DFT results

With PBE+D4, we obtain for a (001)-oriented CdAs surface [Pbca] (t_film = 8.2 Å) (remark: doubtful: it includes the strain energy of another functional's geometry) a γ_surf of 0.56 J/m2.
Calculations on a (001)-oriented fcc Co surface (t_film = 7.0 Å) with revPBE yield a DOS within ~0.2 eV of E_F of 1.211 states/eV per atom, a spin polarization P close to the Fermi level of -75.09 % and a largest local spin magnetic moment μ_spin of 1.866 μB.
Calculations on a freestanding sheet of MnPS3 [C2/m] (layer number N = 1) with r2SCAN+rVV10 (remark: not the ground state) yield a mean nearest-neighbour distance of 2.147 Å, a distance between the outermost atomic planes of 3.241 Å and an a of 6.052 Å.
Calculations on a (010)-oriented InGa3N4 surface [Cm] (t_film = 6.5 Å) with HSE06@PBE yield a theoretical energy gap of 2.33 eV. Experiment gives In0.25Ga0.75N (alloy, wurtzite, P63mc) a band gap of 2.71 eV (film, spectroscopic ellipsometry).
Calculations on a (11-20)-oriented TiNbC2 surface [R-3m] (t_film = 6.2 Å) with r²SCAN yield a γ_surf of 3.56 J/m2.
With r²SCAN, we obtain for MnFe2Co [P4mm] a net magnetization of 2.65 μB/atom.
Calculations on PtNiSi2 [Pmn21] with r²SCAN (remark: doubtful: it includes the strain energy of another functional's geometry) yield a heat of formation of -0.57 eV/atom.
Calculations on a (0001)-oriented NiSi2 surface [P-3m1] (t_film = 10.6 Å) with PBEsol yield a DOS within ~0.2 eV of E_F of 0.467 states/eV per atom.